Simulation summary

LiLa2FeO6 in R-3, rhombohedral | r2SCAN+rVV10 | ρ: 6.55 g/cc | E_compound − E_competing phases: -85 meV/atom | atomisation energy per atom: 6.06 eV/atom
BaPt5Sb3 in Cmcm, orthorhombic | DFT-r2SCAN | mean atomic volume: 22 Å^3/atom
Li3Ni4IrGa2 in R-3m, rhombohedral | DFT-r2SCAN | bulk modulus B: 138 GPa
KB2PO6 in Fdd2 | DFT-HSE06 | calculated E_g: 8.6 eV
TlCd(NO2)3 in R3, rhombohedral | DFT-r2SCAN | enthalpy of formation: -0.5 eV/atom
Ti4H5 in R-3m, rhombohedral | DFT-r2SCAN | magnetic moment per atom: 0.1 Bohr magnetons per atom
Sr2HgF6 in Immm | DFT-r2SCAN | magnetic moment per atom: 0.0 Bohr magnetons per atom
matteuccite (NaHSO4·H2O), start: r²SCAN | G₀W₀@r2SCAN | lowest direct QP gap from one-shot GW starting from r2SCAN: 9.69 eV | smallest vertical gap minus band gap by single-shot GW on r2SCAN orbitals: 0.00 eV
GaAl2CrO6 in R3, rhombohedral | r2SCAN+U | maximum local magnetic moment: 2.43 μB | μ_0M_s: 0.00 T | E(lowest non-FM order) − E(FM): -2.2 meV per magnetic atom
NaAgAl2Se4 in I-4, tetragonal | r2SCAN+rVV10 | mean atomic volume: 25 Å^3/atom
CsCoF3 in R-3m | r2SCAN+U | calculated E_g: 3.8 eV
Sr2Ru3PdAs4 in C222 | DFT-r2SCAN | enthalpy of formation: -0.8 eV/atom
SbBr2Cl in Pnma, orthorhombic | r2SCAN+rVV10 | ρ: 4.14 g/cc | atomisation energy per atom: 2.57 eV/atom
BeHCl in P21/c, monoclinic | r2SCAN+rVV10 | enthalpy of formation: -0.9 eV/atom
CsCrBr3 in C2/c | r2SCAN+rVV10 | mean atomic volume: 31 Å^3/atom [measured: CsCrBr3 (P63mc): volume 32.44 Å³/atom (diffraction)]
OH2I2 in P21 | r2SCAN+D4 | position of the strongest Raman peak above 50 cm⁻¹: 193 cm^-1 | differential Raman cross-section per unit volume of the most intense peak above 50 cm⁻¹: 5379.1 10⁻⁹ per cm and steradian | differential Raman cross-section per unit volume summed over all non-LO lines above 50 cm⁻¹: 11367.1 10⁻⁹ per cm and steradian | integrated intensity of the dominant Raman line normalised to the sum over all lines above 50 cm⁻¹ (LO lines excluded): 47 % | maximum phonon frequency ω_max at the Gamma point (no NAC): 3707 cm^-1
Mg3Ag8Ga5 in Pm-3m | DFT-r2SCAN | bulk modulus B: 81 GPa
Sr2Ac6O11 in R-3m, rhombohedral, compare: mixture | PBE against the same mixture | E(compound) − E(competing-phase mixture) in DFT-PBE: 36 meV/atom
AgAlP2Se6 in P-31c, trigonal, gap: G0W0, wavelength: 475, thickness: 500 | r2SCAN+rVV10 with independent particles and G0W0's gap, at long wavelengths | static refractive index in the independent-particle approximation: 2.76 | static birefringence Δn (IPA): 0.517
Na2ZnH4 in Cmcm, orthorhombic | DFT-HSE06 | calculated min. direct gap: 4.51 eV
LiV2O5 in Cm, monoclinic, element: Li | PBEsol+U+V (each end's U and V by linear response) | PBEsol+U+V average voltage for complete lithium deintercalation: 3.98 V
ordered Ba0.5Sr0.5S2 in P4/nbm, tetragonal | DFT-r2SCAN | mean atomic volume: 26 Å^3/atom
K2MgGeO4 in I-4 | r2SCAN+U | ρ: 3.22 g/cc
Rb3NiO3 in Amm2, orthorhombic | DFT-r2SCAN | calculated min. direct gap: 0.81 eV